When a (1 1 0)-oriented tetragonal Ta₅Mo₄Ni surface in No. 123 (slab thickness = 4.5 Å) is calculated with r2SCAN, the work function is 4.55 eV.

When Mg2NiS4 in Cmmm is calculated with GW (G0W0 from HSE06), the computed band gap is 1.72 eV.

We ran HSE12 on a (1 1 0)-oriented tetragonal Sc₅Ag₄Al surface in No. 123 (slab thickness = 7.2 Å) (remark: doubtful: it includes the strain energy of another functional's geometry) and found that its surface energy is 1.33 J/m2.

We ran HSE06 on Ta substituting for Mo in NbMoSi2C4 in P3m1 (1 in 4) and found that its substitution energy is -1.51 eV.

When monoclinic HfTaNbTe₆ in No. 8 is calculated with rev-vdW-DF2, the density of states within about 0.4 eV of the Fermi level is 0.557 states/eV per atom and the energy of mixing from HfTa2Te6 and HfNb2Te6 in the C2/m structure is -1.893 meV/atom.

We ran HSE06 on TlFeBr3 in Pnma and found that its largest spin moment on one atom is 3.645 μB.

When Sc3Cd2InO8 in Cm is calculated with PBEsol, the computed widest gap near the Fermi level is 1.778 eV and the computed gap between filled and empty levels is 1.778 eV.

When hexagonal HfAgZn in No. 189 is calculated with r2SCAN, the volume is 17.5 Å³/atom.

We ran SevenNet-l3i5 (machine-learned potential) on tetragonal Zr₄VCN₄ in No. 107 and found that its lowest optical phonon at the zone centre (negative if imaginary) is -90.23 cm⁻¹.

When a (1 0 1)-oriented tetragonal Sr₂SbBr surface in No. 141 (slab thickness = 5.8 Å) is calculated with HSE06, the mean distance to the nearest neighbour is 3.145 Å, the distance between the film's outermost nuclei is 4.359 Å and the shortest distance between two atoms is 3.118 Å.

When a (0001)-oriented hexagonal Co₃PtNi₃ surface in No. 176 (slab thickness = 6.1 Å) is calculated with PBEsol, the surface energy is 2.25 J/m2.

When the (100) surface of FePdP in P4/nmm (7.2 Å film) is calculated with LDA (remark: doubtful), the work function is 5.15 eV.

When a (1 0 0)-oriented Gd2S3-type Sc₂O₃ surface (slab thickness = 8.4 Å) is calculated with HISS, the computed band gap is 5.24 eV. In experiments on bulk Sc2O3 (Ia-3), the band gap is 5.7 eV.

We ran r2SCAN on the N(S) defect (site 4 of 4) in monoclinic CsCrP₂S₇ in No. 5 (1 in every 28 substituted) and found that its computed widest gap near the Fermi level is 1.034 eV and its computed gap between filled and empty levels is 1.034 eV.

When orthorhombic Sc₆Cd₅Si in No. 65 is calculated with PBEsol, the volume is 20.4 Å³/atom.

We ran r2SCAN on orthorhombic Cd₂SnSe₄ in No. 42 and found that its mean electron mass is 0.18 m_e.

When anatase TiO2 in I41/amd is calculated with vdW-DF3-opt2, the computed widest gap near the Fermi level is 2.067 eV and the computed gap between filled and empty levels is 2.067 eV. Experiment gives it a band gap of 3.2 eV (anatase).

When a (1 1 0)-oriented orthorhombic Ti₃MoSi₄ surface in No. 36 (slab thickness = 11.7 Å) is calculated with PBEsol, the surface energy is 2.33 J/m2.

When Gd substituting for Ta in 2H-TaSe2 in P63/mmc (1 in 8) is calculated with r2SCAN+D3(BJ), the substitution energy is -0.73 eV.

We ran PBEsol on the (010) surface of Ca2AuGe2 in C2/m (6.6 Å film) and found that its surface energy is 1.12 J/m2.

When As substituting for Si (next to 4 Ge, 5 Si, 3 Ta and 2 Ti) in Ti2Ta2Ge3Si5 in C2 (1 in 10) is calculated with SevenNet-l3i5 (machine-learned potential), the substitution energy is 0.20 eV.

When AlB2-type MgB₂ is calculated with optPBE-vdW, the density of states within about 0.4 eV of the Fermi level is 0.230 states/eV per atom.

We ran HSE06 on the Re(Cu) defect in tetragonal BaCu₂O₂ in No. 141 (with 12.5% rhenium) and found that its computed widest gap near the Fermi level is 1.210 eV and its computed gap between filled and empty levels is 1.210 eV.

We ran PBEsol on a (0 0 1)-oriented orthorhombic GaAl₂PAs₂ surface in No. 71 (slab thickness = 22.7 Å) and found that its density of states within about 0.2 eV of the Fermi level is 0.393 states/eV per atom.